Simulation summary

HSE06 predicts that V_Pd^{0} (5-fold site) in BaPd2GeAs [No. 139] (supercell size: 30 atoms) has a DOS within ~0.4 eV of E_F of 0.314 states/eV per atom.
HSE06 gives the Ti4CoBi2(101) surface [No. 140] (6.5 Å thin film) (remark: doubtful: it includes the strain energy of another functional's geometry) an E_surf of 1.58 J m⁻².
PBEsol gives Co substituting for Pd in TiPdTe4 [P-3m1] (1 in 4) (remark: doubtful: it includes the strain energy of another functional's geometry) a substitution energy E_sub of 0.34 eV.
LDA predicts that the CaAuInGa(110) surface [No. 36] (4.2 Å thin film) (remark: doubtful) has a DOS within ~0.2 eV of E_F of 0.822 states/eV per atom.
MS-B86bl predicts that the Zr3Fe(110) surface [No. 123] (9.0 Å thin film) (remark: doubtful) has a maximum site-projected spin moment of 1.352 μ_B.
SevenNet-0 (machine-learned potential) predicts that Zr3PtNi2Zn3 [No. 189] has an enthalpy of formation of -0.57 eV per atom.
r2SCAN gives In_Ir in RuIrNi2Al4 [No. 166] (sublattice concentration 1/4) a DOS within ~0.4 eV of E_F of 0.458 states/eV per atom.
HSE06 gives Vac_V^{0} in V2RhPt [No. 65] (supercell size: 32 atoms) a DOS within ~0.4 eV of E_F of 0.669 states/eV per atom.
PET-OMat-S (machine-learned potential) gives Ru substituting for In (next to 4 P) in In4NP3 [Amm2] (1 in 16) a substitution energy E_sub of 0.71 eV.
PET-MAD-S 1.6 (machine-learned potential) gives CuAuIn4 [I422] an elastic-constant Debye temperature T_D of 153.9 K.
HSE06 predicts that CsZnAgS2 [No. 67] has a calculated E_gap of 3.23 eV. In experiments on it, the band gap is 2.12 eV (UV-vis diffuse reflectance).
MEAM (force field) predicts that TiV2 [No. 139] (remark: doubtful: it relaxed to a cell whose proportions differ from the given one's by over 8%) has a Voigt–Reuss–Hill shear modulus of 91.89 GPa, an E_VRH of 230.8 GPa, a stiffness matrix element C11 of 307.3 GPa, a stiffness matrix element C12 of 39.42 GPa, a stiffness matrix element C13 of 115.2 GPa and a stiffness matrix element C33 of 267.8 GPa.
r2SCAN predicts that SrCa2MgAu4 [R-3m] has a unit cell dimension a of 5.029 Å, a c-axis length of 25.88 Å, a mass per unit volume of 8.612 g/cm3, a mean nearest-neighbor separation of 2.928 Å and a shortest interatomic contact of 2.773 Å.
revTPSS gives Ir_Mg in cubic MgO2 (sublattice concentration 1/8) a calculated largest eigenvalue gap in the neighborhood of the Fermi level of 1.333 eV and a calculated ε(lowest unoccupied) − ε(highest occupied) of 0.000 eV. Experimentally, MgO2 (Pa-3) has an optical gap of 4.41 eV (nanostructure, UV-Vis absorption).
PBEsol+SOC gives Fe3Co2Pd [P4/mmm] a DOS within ~0.2 eV of E_F of 0.700 states/eV per atom, a maximum site-projected spin moment of 2.807 μ_B and a largest single-atom μ_orb (magnitude) of 0.066 μ_B.
HSE06 predicts that CuInCrS4 [No. 74] has a DOS within ~0.4 eV of E_F of 0.197 states/eV per atom, a spin polarization ratio near the Fermi energy of 49.79 % and a maximum site-projected spin moment of 2.952 μ_B.
r2SCAN0 predicts that Co_Au in Ba3Au2Zn2As4 [No. 164] (sublattice concentration 1/6) has a net spin magnetisation per cell of 2 μ_B and a maximum site-projected spin moment of 1.955 μ_B.
r2SCAN gives Tl6SBr4 [P4/mnc] a unit cell dimension a of 8.812 Å and a c-axis length of 9.437 Å.
SevenNet-0 (machine-learned potential) predicts that MgYPd4SnPb [No. 12] has a bulk modulus K of 92 GPa.
r2SCAN predicts that Co8Sn [No. 139] has a total magnetic moment per atom of 1.57 μB/atom.
r2SCAN gives the LaTaGe(100) surface [No. 129] (8.1 Å thin film) a mean nearest-neighbor separation of 2.811 Å, a film thickness measured between the outermost atomic centers of 6.511 Å and a shortest interatomic contact of 2.629 Å.
PBEsol gives V_Hf^{0} (site 1 of 2) in ordered Hf0.75Zr0.25Ru [No. 47] (32 atoms per supercell, pure elements as reference) a formation enthalpy of 4.22 eV.
PBEsol predicts that Cr_V (8-fold site) in V7Sn [No. 139] (sublattice concentration 1/28) has a DOS within ~0.4 eV of E_F of 1.186 states/eV per atom.
r2SCAN+rVV10 gives the Al4P2AsSb(11-20) surface [No. 156] (8.0 Å thin film) an E_surf of 0.79 J m⁻².
HSE06 predicts that Fe_Mo (12-fold site) in Mo3Al8 [No. 12] (sublattice concentration 1/9) has a DOS within ~0.4 eV of E_F of 0.077 states/eV per atom, a spin polarization ratio near the Fermi energy of 17.13 %, a net spin magnetisation per cell of 1.996 μ_B and a maximum site-projected spin moment of 2.615 μ_B.
PBEsol gives Na_Cu in Pt7Cu [No. 225] (sublattice concentration 1/4) a DOS within ~0.4 eV of E_F of 1.124 states/eV per atom.
r2SCAN+D3(BJ) predicts that P_S (site 5 of 6) in Mg3CdZn2S6 [No. 160] (sublattice concentration 1/18) (remark: doubtful: the moment doesn't fit the electron count, so bands are partly filled on this k-mesh) has a calculated largest eigenvalue gap in the neighborhood of the Fermi level of 1.830 eV and a calculated ε(lowest unoccupied) − ε(highest occupied) of 0.000 eV.
BEEF-vdW gives CoGa5 [No. 140] a DOS within ~0.4 eV of E_F of 0.411 states/eV per atom.
HSE06 predicts that the CsScS2(11-20) surface [No. 160] (9.6 Å thin film) has an ionisation energy of 4.29 eV.
HSEsol gives the wurtzite MgS(11-20) surface [No. 186] (6.0 Å thin film) a calculated E_gap of 4.23 eV.
PET-OMat-S (machine-learned potential) predicts that rock-salt NbC [No. 225] has a longitudinal wave velocity of the polycrystalline aggregate of 7.961 km/s, a polycrystalline transverse sound velocity of 4.434 km/s and an elastic-constant Debye temperature T_D of 652.6 K. Experiment gives NbC (Fm-3m) a Debye temperature of 761 K (calorimetric, per gram-atom basis, average or preferred value, low-temperature heat capacity).
r2SCAN gives the SrCaHgP2(010) surface [No. 36] (8.3 Å thin film) an EA of 1.86 eV.